CsCl-type LiAg: calculated and measured properties

Density. Calculations give 5.95 g/cm³ with DFT-PBE, 6.34 g/cm³ with DFT-PBEsol and 6.14 g/cm³ with DFT (r2SCAN). Measurements give 5.99 g/cm³ (CsCl type).

Volume. Calculations give 15.61 Å³/atom with PET-MAD-S 1.6 (machine-learned potential), 15.3 Å³/atom with TPSS, 15.03 Å³/atom with DFT-PBEsol, 15.54 Å³/atom with DFT (r2SCAN), 16.73 Å³/atom with revPBE, 16.02 Å³/atom with DFT-PBE, 15.3 Å³/atom with r2SCAN+D4, 14.96 Å³/atom with vdW-DF-C09, 13.9 Å³/atom with PBEsol+D3(BJ), 15.45 Å³/atom with optB86b-vdW, 14.21 Å³/atom with DFT (LDA), 15.25 Å³/atom with MS2, 14.9 Å³/atom with PBEsol+U and 13.9 Å³/atom with revPBE+D3(BJ). In the lab it is 15.90 Å³/atom (diffraction).

Lattice constant a. Calculations give 3.109 Å with DFT-PBEsol, 3.136 Å with DFT (r2SCAN) and 3.176 Å with DFT-PBE. In the lab it is 3.174 Å (cubic) and 3.17 Å (β, CsCl type, 298 K).